DFT results

Q: What does DFT-LDA give for LaPdZnGa2 (space group I-4m2)?
A: The volume is 18.6 Å3/atom.

Task: estimate the HSE06 hybrid DFT result for Nb2Mo (space group Cmcm, No. 63).
Answer: calculated band gap 0.00 eV

Task: estimate the GGA-PBEsol result for MgAl2Se4 (space group I422) (remark: doubtful).
Answer: ⟨ε∞⟩ 8.128 and direction-averaged n(0) 2.851

Task: estimate the HSE06 hybrid DFT result for In2GaAl2Sb5 (space group I-4m2, No. 119).
Answer: calculated direct gap Eg,dir 0.990 eV

Q: What does HSE06 hybrid DFT give for Pb3ZnSe4 (space group Amm2, No. 38)?
A: The calculated direct gap Eg,dir is 0.889 eV and the hole effective mass (harmonic mean over directions) is 0.268 m_e.

Task: estimate the HSE06 hybrid DFT result for ZrNbV2Ge2 (space group P4mm, No. 99).
Answer: electronic density of states near the Fermi level (within about 0.2 eV) 0.291 states/eV per atom

Task: estimate the r2SCAN+SOC result for NaAg2InCl6 (space group R3, No. 146).
Answer: volume 24.3 Å3/atom

Q: What does HSE06 hybrid DFT give for La3Ni2Au (space group P4/mmm, No. 123) (remark: without LO-TO splitting)?
A: The highest Γ-point phonon frequency is 114 cm^-1.

Q: What does r2SCAN+rVV10 give for SnHg4Se4Te (space group R3m) (remark: doubtful: two programs disagree under rVV10)?
A: The volume is 24.6 Å3/atom.

Task: estimate the DFT-LDA result for Ba2IrAuN (space group P4/mmm, No. 123) (remark: without LO-TO splitting).
Answer: highest Γ-point phonon frequency 893 cm^-1

Task: estimate the r2SCAN meta-GGA result for CsYTeSe (space group R3m) (remark: doubtful).
Answer: hole effective mass (harmonic mean over directions) 0.502 m_e

Task: estimate the DFT-LDA result for KNa2P (space group Fm-3m).
Answer: volume 21.6 Å3/atom

Task: estimate the DFT-LDA result for NbIr (space group P4/mmm, No. 123).
Answer: electronic density of states near the Fermi level (within about 0.4 eV) 0.805 states/eV per atom

Task: estimate the vdW-DF3-opt1 result for Ag2CdSnS3Se (space group Cm).
Answer: volume 24.8 Å3/atom

Q: What does r2SCAN+D3(BJ) give for Zn2SeCl2 (space group P-3m1, No. 164) (remark: doubtful)?
A: The hole effective mass (harmonic mean over directions) is 0.424 m_e.

Task: estimate the GGA-PBEsol result for In5Al3As4Sb4 (space group R3m, No. 160).
Answer: volume 29.2 Å3/atom

Q: What does DD-RSH-CAM give for ScTlSe2 (space group P6_3/mmc, No. 194)?
A: The calculated band gap is 1.22 eV.

Task: estimate the HSE06+BSE result for α-Ga2O3 (-2.4% (10-10) biaxial strain).
Answer: index of refraction at 589 nm (excitons included) 2.066
In experiments on Ga2O3 (R-3c), the refractive index is 2.01 (film, 269 nm, at 633 nm, spectroscopic ellipsometry).

Task: estimate the DFT-LDA result for 1T-TiTe2 (space group P-3m1, No. 164).
Answer: electronic density of states near the Fermi level (within about 0.2 eV) 0.477 states/eV per atom and Fermi-surface average of vF 4.645 10⁵ m/s

Q: What does r2SCAN meta-GGA give for Cs2As2TeSSe4 (space group P1, No. 1)?
A: The calculated band gap is 0.68 eV.

Task: estimate the r2SCAN meta-GGA result for Ta2InAl (space group I-4m2).
Answer: product of resistivity and electron mean free path in the ab plane 19.23 10⁻¹⁶ Ω m² and ρλ along the c-axis 7.810 10⁻¹⁶ Ω m²

Q: What does GGA-PBEsol give for ordered Ga0.25Al0.75N (space group Pm, No. 6)?
A: The calculated band gap is 3.47 eV.
In the lab, Ga0.25Al0.75N (alloy, P63mc) shows a band gap of 5.2 eV (film, doped, 295 K, photoluminescence).

Q: What does r2SCAN0 give for Ga4AlBP6 (space group P3m1, No. 156)?
A: The calculated band gap is 2.29 eV.

Task: estimate the GGA-PBEsol result for galena (PbS) (space group Fm-3m, No. 225) (uniaxial strain ∥ [110]: -0.5%).
Answer: lowest ω_opt(Γ) (< 0 if imaginary) 68.37 cm^-1